Simulation summary

formula	symmetry	system	experimental value	theory	remark	result
Ba₃Ca	-	(110) slab, roughly 14 angstroms thick	-	HSE06 hybrid DFT	doubtful: this k-mesh is coarse for a metal	work function 2.4 eV
Y₂CoNi₃Ga₄	#115	-	-	HSE06 hybrid DFT	-	density of states within about 0.4 eV of the Fermi level 0.459 states/eV per atom
BaSr₄O₅	#12	-	-	HISS	-	calculated smallest direct gap 5.145 eV; hole mass (harmonic mean over directions) 1.533 m_e
CoSn4	Ccce	(110) surface, 10.9 Å film	-	HSE06 hybrid DFT	-	density of states within about 0.2 eV of the Fermi level 0.308 states/eV per atom
ScSbSe	-	(110) slab, about 11 Å thick, orientation given in the ordered crystal's axes, with indium in place of the outermost scandium	-	DFT (PBEsol)	-	mean distance to the nearest neighbour 2.741 Å; height between the outermost atoms 8.411 Å; distance from a replaced site to the nearest atom of the rest of the film 2.679 Å
KNaZnO₂(001)	#15	t_film = 8.9 Å	-	SCAN+rVV10	-	ionization potential 3.8 eV
MnCuGa	#189	-	-	r2SCAN meta-GGA	-	density of states within about 0.4 eV of the Fermi level 0.437 states/eV per atom; spin polarisation near the Fermi level -37.02 %; largest spin moment on one atom 3.545 μB
wurtz-stannite Cu₂CdSiS₄	-	-	a = 7.609, b = 6.481, c = 6.249 Å (single crystal, 296 K, single-crystal XRD, on the paper's own axes), density 4.27 g/cm³ (orthorhombic, X-ray density)	HSE06 hybrid DFT	-	lattice constant a 7.645 Å; lattice constant b 6.501 Å; lattice constant c 6.266 Å; density 4.221 g/cm³; mean distance to the nearest neighbour 2.232 Å; mean distance from S to its 4 nearest neighbours 2.340 Å
ScAg2Al3	P6/mmm	-	-	HSE06 hybrid DFT	-	density of states within about 0.4 eV of the Fermi level 0.215 states/eV per atom
LaSnBi₂	#123	point defect Snᵢ⁰, supercell of 32 atoms	-	r²SCAN+SOC	-	density of states within about 0.4 eV of the Fermi level 0.535 states/eV per atom
LaZnSi	#194	-	-	vdW-DF3-opt2	-	density of states within about 0.4 eV of the Fermi level 0.619 states/eV per atom
Mg2AgAuIn2Te6	P1	-	-	r2SCAN meta-GGA	-	energy of mixing from MgAgInTe3 and MgAuInTe3 in the Cm structure 0.873 meV/atom
TaRh(100)	#51	t_film = 20.4 Å	-	r2SCAN meta-GGA	-	mean distance to the nearest neighbour 2.698 Å; distance between the film's outermost nuclei 18.36 Å; shortest distance between two atoms 2.625 Å
Rh₃Ni₄	#139	-	-	DFT (PBEsol)	-	volume 12 Å³ per atom
CdZn₆S₇	#5	point defect V_S⁰ (site 1 of 4), 28-atom supercell, elemental reference states	-	r²SCAN+D3(BJ)-ATM	doubtful: it includes the strain energy of another functional's geometry	defect formation energy 3.7 eV
VW4CrN6	P3m1	Cu substituting for Cr, 1 in 4	-	DFT (PBEsol)	-	lattice constant a 2.813 Å; lattice constant c 16.68 Å; mean distance from the doped site to its 6 nearest neighbours 2.157 Å; change in volume per atom 0.705 %
ScCoIn₅	#123	point defect V_In⁰ (11-fold site), supercell of 28 atoms	-	DFT-LDA	-	density of states within about 0.4 eV of the Fermi level 0.497 states/eV per atom
Pd₂Ni	#139	point defect V_Pd⁰, supercell of 27 atoms	-	r2SCAN meta-GGA	-	mean outward shift of the defect site's first shell of neighbours -0.044 Å; largest shift of a host atom 0.049 Å
Ir2NiGe4	C2/m	-	-	PBEsol+DMFT	-	largest lasting moment of a d shell in the paramagnet 0.029 μB; largest instantaneous moment of a d shell 0.992 μB; mass enhancement of the quasiparticles 1.038
Ta3W	R-3m	(0001) surface, 5.6 Å film	-	r²SCAN+SOC	-	work function 3.8 eV
HfTi6SiC4	P-6m2	neutral Ti vacancy (site 3 of 3), 48-atom cell, from the pure elements	-	optB88-vdW	doubtful: it includes the strain energy of another functional's geometry	defect formation energy 7.2 eV
CoPtSe₄	-	2D slab	-	DFT-LDA	-	density of states within about 0.4 eV of the Fermi level 0.821 states/eV per atom
Rb3Li3ZnCd2S6	F222	-	-	HSE06 hybrid DFT	-	volume 24 Å³ per atom
SrCaO₂(110)	#123	t_film = 22.3 Å	-	HSE06 hybrid DFT	-	surface energy 0.5 J/m²